Computed values

At the LAK level, α-lithium iridate in C2/m, No. 12 (remark: without LO-TO splitting) shows an ω_max(Γ) of 607 1/cm. In experiments on it, the highest zone-centre phonon is 640 cm⁻¹ (powder, micro-Raman). According to revPBE+D3, monoclinic copper(II) oxide (remark: without LO-TO splitting) has an ω_max(Γ) of 528 1/cm. As measured, it has a highest zone-centre phonon of 633.5 cm⁻¹ (monoclinic tenorite, powder, in situ Raman). At the PET-OMAD, harmonic, on a structure that the potential relaxed and DFT didn't level, pyrope (Mg₃Al₂Si₃O₁₂) (remark: without LO-TO splitting) shows an ω_max(Γ) of 1030 1/cm. According to PBEsol, harmonic, on the crystal relaxed again in that, chalcopyrite silver thiogallate in I4̄2d, No. 122 (remark: without LO-TO splitting) has an ω_max(Γ) of 351 1/cm. In the lab, it shows a highest zone-centre phonon of 368 cm⁻¹ (a transverse E mode). At the r2SCAN level, V2GeC in P63/mmc (remark: without LO-TO splitting) shows an ω_max(Γ) of 665 1/cm. According to rev-vdW-DF2, 2H-tin(IV) sulfide in P3̄m1, No. 164 (remark: without LO-TO splitting) has an ω_max(Γ) of 327 1/cm. In experiments on it, the highest zone-centre phonon is 339 cm⁻¹ (single crystal, room-temperature far-infrared reflectivity). According to LDA, rock-salt CoO in Fm-3m (remark: without LO-TO splitting) has an ω_max(Γ) of 376 1/cm. Experiment gives it a highest zone-centre phonon of 335.2 cm⁻¹ (295 K, infrared reflectivity). At the rVV10 level, zinc-blende manganese(II) sulfide (remark: without LO-TO splitting) shows an ω_max(Γ) of 288 1/cm. In experiments on MnS (rock salt, Fm-3m), the highest zone-centre phonon is 185 cm⁻¹ (infrared reflectance). According to vdW-DF3-opt2, rubidium chlorate in R3m, No. 160 (remark: without LO-TO splitting) has an ω_max(Γ) of 880 1/cm. According to r²SCAN-L, zinc-blende aluminum arsenide (remark: without LO-TO splitting) has an ω_max(Γ) of 354 1/cm. In experiments on it, the highest zone-centre phonon is 363 cm⁻¹ (zinc blende, Raman). According to PBEsol, spinel zinc gallate in Fd3̄m, No. 227 (remark: without LO-TO splitting) has an ω_max(Γ) of 683 1/cm. Experimentally, ZnGa2O4 (Fd-3m) has a highest zone-centre phonon of 706 cm⁻¹ (powder, Raman). At the r2SCAN level, spinel tricobalt tetroxide (remark: without LO-TO splitting) shows an ω_max(Γ) of 687 1/cm. In experiments on it, the highest zone-centre phonon is 690 cm⁻¹ (roughly, at room temperature, by Raman scattering, on a polycrystal). According to r²SCAN+rVV10, harmonic, KEuGeS₄ in P2₁, No. 4 (remark: without LO-TO splitting) has an ω_max(Γ) of 408 1/cm. According to PBE0, Sc₃CrO₆ in R3̄, No. 148 (remark: without LO-TO splitting) has an ω_max(Γ) of 710 1/cm. At the revPBE+D3 level, zircon-type lutetium orthovanadate in I4₁/amd, No. 141 (remark: without LO-TO splitting) shows an ω_max(Γ) of 898 1/cm. As measured, LuVO4 (I41/amd) has a highest zone-centre phonon of 901 cm⁻¹ (Raman). According to r²SCAN+D4, rock-salt ytterbium monotelluride (remark: without LO-TO splitting) has an ω_max(Γ) of 120 1/cm. Measurements on YbTe (Fm-3m) find a zone-centre TO phonon of 98 cm⁻¹ (IR).